Calculated properties

| Formula | Symmetry | lab value | Method | ΔH<sub>f</sub> [eV/atom] |
|---|---|---|---|---|
| CdBe(SCN)4 | C2 | - | r²SCAN | -0.03 |
| marcasite-type osmium diantimonide | - | formation enthalpy = -22.2 kJ/mol (powder, high-temperature direct synthesis calorimetry) | r²SCAN | -0.06 |
| Br3 Cs1 Ru1 | P63/mmc | - | r²SCAN | -0.99 |
| Ti2O | R-3m | - | r²SCAN | -1.84 |
| SrS3 | P-421m | - | HSE06+D3 | -1.26 |
| trifluorosilanol (Si(OH)F<sub>3</sub>) | No. 2 | - | r²SCAN+rVV10 | -2.76 |
| BaHfWO<sub>6</sub> | No. 149 | - | r²SCAN | -3.10 |
| Ca<sub>2</sub>MgTe<sub>2</sub>I<sub>2</sub> | No. 166 | - | HSE06+D3 | -1.61 |
| ThCoSi | No. 194 | - | r²SCAN | -0.61 |
| antimony triiodide (SbI<sub>3</sub>) | No. 148 | formation enthalpy = -100 kJ/mol (at 298 K) | HSE06+D3 | -0.33 |
| NaMgN | No. 187 | - | r²SCAN+rVV10 | -0.29 |
| BiNbHTe | No. 160 | - | GGA-PBE | -0.22 |
| Y2Ir2AlGe3 | Immm | - | r²SCAN | -0.89 |
| Ba<sub>3</sub>Ta<sub>2</sub>S<sub>8</sub> | No. 10 | - | r²SCAN+rVV10 | -1.83 |
| La<sub>4</sub>Ge<sub>3</sub> | No. 220 | - | r²SCAN | -0.97 |
| CuZn<sub>3</sub>Te<sub>3</sub>Br | No. 160 | - | r²SCAN+rVV10 | -0.46 |